First-principles data

Task: estimate the DFT-r2SCAN result for strontium metavanadate [C2/m] (spin polarisation off).
Answer: formation enthalpy -2.81 eV/atom

Task: estimate the r²SCAN+U result for Co1 Cs1 O4 Y1 [R-3].
Answer: net magnetization 0.00 μ_B/atom

Q: What does DFT-r2SCAN give for Bi2 Ca1 Mg2 [P-3m1]?
A: The volume per atom is 30.1 Å³/atom.
As measured, Bi2 Ca1 Mg2 (P-3m1) has a volume of 29.57 Å³/atom (173 K, diffraction).

Q: What does DFT-r2SCAN give for Ba1 Cu1 Si1 [P6_3/mmc]?
A: The volume per atom is 25.1 Å³/atom.